Simulation summary

- Ca2MgO3 (No. 164): r2SCAN calculated band gap 4.60 eV
- Li2Fe2Ru2O9 (No. 165): HSE06 calculated band gap 2.19 eV
- lithium gallium telluride (No. 122): r2SCANh calculated band gap 1.62 eV [experimental value: LiGaTe2 (chalcopyrite, I-42d): band gap 2.31 eV]
- Al9P (No. 123): r2SCAN calculated band gap 0.00 eV
- gallium orthophosphate (No. 65): r2SCAN calculated band gap 3.15 eV [experimental value: GaPO4 (P3121): band gap 7.1 eV]
- CuAuSe (No. 63): r2SCAN+rVV10 calculated band gap 0.00 eV
- GaAlO3 (R-3): HSE06 calculated band gap 6.04 eV [experimental value: GaAlO3 (alloy, R-3c): band gap 6.45 eV (film, XPS energy-loss onset)]
- Li9Ca2AlNF13 (No. 107): HSE06 calculated band gap 4.33 eV
- NiP2Se7 (No. 12): r2SCAN+rVV10 calculated band gap 0.34 eV
- AuGeP (No. 9): HSE06 calculated band gap 0.85 eV
- CsRbKAuPb3Sn (No. 31): G0W0 with spin-orbit coupling calculated band gap 1.07 eV
- KNaRuO4 (No. 52): HSE06 calculated band gap 2.45 eV
- BeAlBON2 (No. 160): HSE06 calculated band gap 6.66 eV
- PdZrF8 (No. 15): r2SCAN+rVV10 calculated band gap 1.78 eV
- HgSe (P-3m1): r2SCAN+D4 calculated band gap 0.00 eV [experimental value: HgSe (F-43m): band gap 0.0 eV (zero-gap material)]
- Au2ScRuO6 (No. 1): r2SCAN calculated band gap 0.00 eV